Calculated properties

Compound	Symmetry	System	observed	Theory	Remark	Mean atomic volume [Å³/atom]
FeMn	Pm-3m	-	-	rev-vdW-DF2	-	10.8
HfTaMoC3	P-3m1	-	-	GGA-PBEsol	-	11.1
Pb2AlTaO6	P4/mmm	+0.5% biaxial strain in the (001) plane	-	GGA-PBE	-	12.6
cubic BaO3Zr	-	+0.5% [111] uniaxial strain	unstrained BaO3Zr (Pm-3m): volume 14.73 Å³/atom (diffraction)	GGA-PBE	-	15.2
C3GeMo3Sn	P3m1	-	-	GGA-PBE	-	15.8
PdPt2Ni	Pmmm	-2.4% uniaxial strain along [010]	-	EAM (force field)	-	13.8
Ag2Al3	P-3m1	-	-	r²SCAN	-	17.6
CdGaInO4	R3m	-	-	r²SCAN	-	12.7
O2Sn	P3221	-	O2Sn (P42/mnm): volume 11.97 Å³/atom (diffraction)	GGA-PBEsol	-	16.5
InO4SrV	I4mm	pressure: 7.5 GPa	-	r²SCAN	doubtful: the cells may be in different spin or electronic states, so their differences needn't come from the stated change	12.2
CaIn4La3	I4mm	-	-	SevenNet-0 (machine-learned potential)	doubtful: it relaxed to a cell whose proportions differ from the given one's by over 8%	30.4
Al8C5	R-3m	-	-	r²SCAN	-	11.9
AlCuNi	P3m1	-	-	GGA-PBEsol	-	12.1
HfO6SnSr2	P4/mmm	-	-	GGA-PBE	-	14.0
AuInNa6S4	R-3	-	-	GGA-PBEsol	-	24.6
Ni2SnBi	P-6m2	at 16 GPa	-	r²SCAN	-	16.2
C15 Au2Na	-	(001) biaxial strain, ε = -0.5%	unstrained Au2Na (Fd-3m): volume 20.16 Å³/atom (diffraction)	DFT-LDA	-	19.1
cubic perovskite AlO3Y	-	-	AlO3Y (P63/mmc): volume 12.34 Å³/atom (diffraction)	r2SCAN+rVV10	-	9.9
AgBr4Cu3	P-43m	(001) biaxial strain, ε = +1%	-	GFN1-xTB (tight binding)	-	26.2
Ca2Nb2O7	Fd-3m	(110) biaxial strain, ε = -1%	unstrained Ca2Nb2O7 (Fd-3m): volume 12.56 Å³/atom (diffraction)	MACE-MPA-0+D3(BJ) (machine-learned potential)	-	13.1
VAu7	Fm-3m	-	-	PET-OMat-S (machine-learned potential)	-	17.7
Ba3TiMn2O9	Cmm2	-	-	PBE+U	-	12.9
Al2CdSe4	Fd-3m	-	Al2CdSe4 (I-4): volume 25.20 Å³/atom (diffraction)	PET-OMat-S (machine-learned potential)	-	23.6
SSe3Sn4	Pm	-	-	rev-vdW-DF2	-	26.7
CoNiSi	F-43m	-	-	r²SCAN	doubtful	12.8
galena (PbS)	Fm-3m	-	volume 26.15 Å³/atom (diffraction)	WC	-	25.7
MgSe2Zn	P3m1	+0.75% [11-20] uniaxial strain	-	GGA-PBE	-	25.3
BiGeSbSe4	I-4m2	-	-	WC	-	26.9
As3In4N	Cmmm	-	-	GFN1-xTB (tight binding)	-	17.8
O4SiSn	Cmmm	pressure: 6 GPa	-	r²SCAN	-	9.7
GeN4Si2	Pm	-	-	MACE-MPA-0 (machine-learned potential)	-	11.2
HfMn2O6Ti	R3	(0001) biaxial strain, ε = -0.5%	-	SevenNet-l3i5 (machine-learned potential)	-	11.6